## Mg$_{3}$Nb$_{6}$O$_{11}$ (space group P-3m1)
r²SCAN results
compression modulus: 197 GPa

## AsHgInSe (space group R3m)
r2SCAN+rVV10 results
net magnetization: 0.0 μB per atom

## LiO$_{6}$Si$_{2}$V pyroxene
r2SCAN+U+rVV10 results
highest magnetic moment on any atom: 1.49 μ_B
magnetization: 0.00 T
energy change from FM to the most stable non-FM ordering: -18 meV per magnetic atom

## LaMoO$_{4}$ (space group C2/c)
r2SCAN0 results
calculated energy gap: 2.5 eV

## Nb$_{2}$O$_{4}$Sr (space group Pbcm)
r²SCAN results
cell volume per atom: 13 Å3/atom

## NaPr2RuO6 (space group P21/c), double counting: following, kelvin: 600
r2SCAN+DMFT at 600 K, paramagnetic results
remark: 4f levels left out; 4f moments left out
paramagnetic DMFT band gap: 1.2 eV
maximum single-axis long-lived local moment of the paramagnetic phase from DMFT: 2.34 μ_B
largest unscreened (instantaneous) local moment along one axis within DMFT: 2.66 μ_B

## AsNaTe$_{2}$ (space group C2)
diffusion Monte Carlo on cohesion (with LDA's fixed nodes) results
DMC cohesive energy: 2.59 eV atom⁻¹

## C$_{4}$OsSc$_{3}$ (space group Immm)
r²SCAN results
ρ$_{calc}$: 6.72 g/cc
energy relative to the most stable decomposition products: 2 meV atom⁻¹
cohesive energy E$_{c}$: 6.88 eV atom⁻¹
total density of states (TDOS) at E$_{F}$: 0.28 per eV per atom

## KO$_{3}$P (space group Pnma)
r²SCAN results
formation energy per atom: -2.4 eV atom⁻¹
measured: KO3P (monoclinic, P21/c): formation enthalpy = -1246 kJ/mol, or -2.583 eV/atom

## La$_{2}$MoO$_{6}$ (space group I-42m)
r²SCAN results
net magnetization: 0.0 μB per atom

## Al$_{2}$C$_{3}$Ti$_{5}$ MAX phase
r²SCAN results
formation energy per atom: -0.8 eV atom⁻¹

## Mn2Co5SiB2 (space group P4/mbm)
r²SCAN results
first-step mass gain due to S uptake: 7.1 %

## Sc3Mn4Ge4 (space group Immm), (121) surface
r²SCAN results
surface energy: 1.2 J m⁻²

## layered LiRhO2 (space group R-3m)
AFQMC on cohesion (with the RPA's size correction) results
AFQMC atomization energy per atom: 4.67 eV atom⁻¹
ratio of the correlation contribution to the total cohesive energy: 53 %

## MgPdTe (space group F-43m)
r²SCAN results
net magnetization: 0.0 μB per atom

## BiCu$_{3}$O$_{6}$ (space group Cmmm)
r²SCAN results
cell volume per atom: 11 Å3/atom

## triclinic CaO$_{5}$Si$_{2}$
diffusion Monte Carlo on cohesion (with LDA's fixed nodes) results
DMC cohesive energy: 6.37 eV atom⁻¹

## Mo$_{3}$N$_{4}$Zr (space group Pm-3m)
r²SCAN results
formation energy per atom: -0.6 eV atom⁻¹

## Mn3Fe (space group Immm), (112) surface
r²SCAN results
surface energy: 2.0 J m⁻²

## L10 MnPd (space group P4/mmm)
r²SCAN results
magnetisation μ_0M computed with the r²SCAN functional: 0.00 T

## scheelite SrWO4 (space group I41/a), (112) surface
r²SCAN results
surface energy: 0.6 J m⁻²

## C1b MnPtSn
r²SCAN results
cell volume per atom: 20 Å3/atom
measured: volume = 20.48 Å³/atom (diffraction)

## Cd$_{3}$Rh$_{2}$Tb$_{3}$ (space group P-62m)
r²SCAN results
ρ$_{calc}$: 9.44 g/cc
energy relative to the most stable decomposition products: -2 meV atom⁻¹
total density of states (TDOS) at E$_{F}$: 0.83 per eV per atom

## NaGdCl4 (space group P-1)
r2SCAN+rVV10 results
calculated energy gap: 3.9 eV

## CaSbO2I (space group P21/m)
r2SCANh results
calculated energy gap: 3.6 eV

## ClTe (space group C2/m), (10-1) facet
r2SCAN+rVV10 results
surface energy: 0.2 J m⁻²

## F$_{4}$Te (space group P2$_{1}$2$_{1}$2$_{1}$)
HSE results
calculated minimum vertical gap between the valence and conduction bands: 5.88 eV

## In$_{2}$S$_{2}$Te (space group R3m), (11-20) facet
r2SCAN+rVV10 results
IP: 6.1 eV

## Ag$_{2}$Al$_{5}$ (space group R-3m)
r²SCAN results
net magnetization: 0.0 μB per atom

## Fe2Ir (space group I4/mmm), (102) surface
r²SCAN results
E$_{vac}$ − E$_{F}$: 4.6 eV

## crystalline pyrazine (C$_{4}$H$_{4}$N$_{2}$)
r2SCAN+rVV10 results
formation energy per atom: 0.1 eV atom⁻¹

## La$_{3}$O$_{6}$Tl (space group Cmc2$_{1}$)
r²SCAN results
net magnetization: 0.0 μB per atom